Task: estimate the HSE06@PBE result for Ba1 O6 Pb1 Zr2 [Amm2, orthorhombic].
Answer: calculated band gap 5.16 eV

Q: What does HSE06@PBE give for Al2 Ga1 N3 [P3m1, trigonal] (P3m1 ordered phase, 33% dissimilar pairs)?
A: The calculated band gap is 4.48 eV.
As measured, Al2 Ga1 N3 (alloy, P63mc) has a band gap of 4.87 eV (film, optical transmittance and reflectance).

Task: estimate the PBEsol result for TaNbO5 [I4mm].
Answer: calculated band gap 1.29 eV

Q: What does PBE+D3 give for Ba1 Cu2 S2 [I4/mmm, tetragonal] (-2% [100] uniaxial strain)?
A: The calculated band gap is 0.26 eV.
Measurements on unstrained Ba1 Cu2 S2 (phase not stated) find a band gap of 2.3 eV.

Q: What does PBE give for WTi3 [P2/m]?
A: The calculated band gap is 0.00 eV.

Q: What does HSE06@PBE give for 14H-silicon carbide [P3m1, trigonal] (+1.5% (10-10) biaxial strain)?
A: The calculated band gap is 2.54 eV.
Experiment gives unstrained SiC (α (hexagonal), P63mc) a band gap of 3.0 eV.

Q: What does HSE06@PBE give for Ge2 O4 S2 Zr1 [P1, triclinic]?
A: The calculated band gap is 3.66 eV.

Task: estimate the PBE result for C1 Mo3 N4 Ta2 [P3m1, trigonal].
Answer: calculated band gap 0.00 eV

Q: What does PBE give for a nanosheet of P2 S6 Ti1 V1 (isotropic in-plane strain of +0.8%) (remark: doubtful)?
A: The calculated band gap is 0.00 eV.

Q: What does HSEsol give for marcasite-type ruthenium diarsenide?
A: The calculated band gap is 1.07 eV.
When it is measured, the band gap is 0.69 eV (powder, temperature-dependent resistivity).

Q: What does HSE06@PBE give for Ge1 O4 Si1 [C2, monoclinic] (+1.6% (001) biaxial strain)?
A: The calculated band gap is 6.43 eV.

Q: What does PBE give for BaCaHf2O6 [Pmm2]?
A: The calculated band gap is 3.94 eV.

Task: estimate the HSE06 result for C1 Ga2 S1 [R3m, rhombohedral].
Answer: calculated band gap 1.67 eV

Q: What does PW91 give for Mo1 O9 W2 [Cmmm, orthorhombic]?
A: The calculated band gap is 0.27 eV.

Task: estimate the LDA result for S1 Se3 W2 [P3m1, trigonal].
Answer: calculated band gap 0.76 eV

Task: estimate the PBE result for Ca1 Ni2 Se4 [Fd-3m, cubic].
Answer: calculated band gap 0.00 eV

Task: estimate the PBE+SOC result for HfZrO4 [P-4m2].
Answer: calculated band gap 4.26 eV

Q: What does PBE give for TaSiCSn [Pmm2] (-1% uniaxial strain along [001])?
A: The calculated band gap is 0.00 eV.

Q: What does GFN1-xTB (tight binding) give for Ge5Si [Imm2] (+0.75% biaxial strain in the (001) plane)?
A: The calculated band gap is 0.24 eV.

Task: estimate the HSE06@PBE result for MoSSe [P-6m2].
Answer: calculated band gap 1.18 eV
In the lab, MoSSe (P3m1) shows a band gap of 1.96 eV (film, 1 layer, 13 K, scanning tunnelling spectroscopy).

Task: estimate the revPBE result for Ruddlesden-Popper Sr2ZrO4 [I4/mmm, tetragonal] (uniaxially strained by +1% along [110], zero transverse strain).
Answer: calculated band gap 3.24 eV

Task: estimate the GW (G₀W₀@PBE) result for Al1 N2 Sc1 [P3m1, trigonal] (cell parameters taken from GaAlN2).
Answer: calculated band gap 4.35 eV

Task: estimate the rev-vdW-DF2 result for Al1 C2 Ge1 Ta4 [P-6m2, hexagonal] (cell parameters taken from Zr4GeAlC2).
Answer: calculated band gap 0.00 eV

Q: What does HSE06 give for C3 Si1 [R3m, rhombohedral]?
A: The calculated band gap is 2.40 eV.

Q: What does r2SCAN give for Cd4 Se5 Zn1 [Imm2, orthorhombic]?
A: The calculated band gap is 1.11 eV.

Q: What does PBE give for Ge1 O6 Si1 Sn1 [P1, triclinic] (-3% (001) biaxial strain)?
A: The calculated band gap is 2.91 eV.

Q: What does HSE06 give for a nanosheet of zirconium diselenide (ZrSe2)?
A: The calculated band gap is 1.01 eV.

Q: What does optB88-vdW give for Cl2 Li5 N1 [R-3m, rhombohedral] (uniaxially strained by +1.5% along [1-100], zero transverse strain)?
A: The calculated band gap is 2.07 eV.

Task: estimate the HSE06@PBE result for a sheet of BiSbTe3 (+1.5% biaxial strain in its plane).
Answer: calculated band gap 1.07 eV

Q: What does PBEsol give for C1 Ca2 O6 Si1 [R32, rhombohedral]?
A: The calculated band gap is 3.66 eV.

Task: estimate the HSE06@PBE result for alpha-alane (AlH3) (pressurized to 4.5 GPa).
Answer: calculated band gap 3.90 eV
In experiments on AlH3 (R-3c) at ambient pressure, the optical gap is 3.72 eV (powder, UV-vis diffuse reflectance absorption edge).

Q: What does HSE06@PBE give for Hf1 O4 Sn1 [P-4m2, tetragonal] (pressurized to 20 GPa)?
A: The calculated band gap is 3.68 eV.